First-principles data

NaLuHf2O6 (Pmm2) was studied in revTPSS (remark: doubtful: it includes the strain energy of another functional's geometry), where its E_form equals -3.2 eV atom⁻¹. Within MACE-MPA-0 (machine-learned potential), Pb3Si5 (Pmm2) (+1% axial strain along [100] at fixed cross-section) is found to have an E(ε) − E(0) of 0.576 meV atom⁻¹ and a uniaxial stress σ (positive in tension) of 0.665 GPa. Within r2SCAN, Ru4PdNi3Si4 (Pm) (uniaxial strain ∥ [010]: -1%) is found to have an a-axis length of 5.259 angstrom, a b of 3.891 angstrom, a cell length c of 7.271 angstrom, a mass density of 8.947 g/cm³, a mean nearest-neighbor separation of 2.362 angstrom and a shortest Ru–neighbor distance in the first coordination shell of 2.325 angstrom. Within SCAN, Sn2Si4C3Ge3 (Cm) is found to have a calculated E_g of 0.0 eV. Within r2SCAN0+D4, NaNdS2 (R-3m) ((0001) in-plane biaxial strain of +1%, no out-of-plane cell relaxation) is found to have a calculated E_g of 4.2 eV. CdZnAsI (P3m1) was studied in r2SCAN+D3(BJ) (remark: doubtful: it includes the strain energy of another functional's geometry), where its E_form equals -0.4 eV atom⁻¹. Within PBE, Hf3Al3C5 (P63/mmc) is found to have an average DOS within approximately ±0.4 eV of the Fermi level of 0.079 states/eV per atom. Within PBEsol, V5Si3 (P6_3/mcm) is found to have a V/N of 13 A^3/atom. As measured, V5Si3 (I4/mcm) has a volume of 13.21 Å³/atom (diffraction).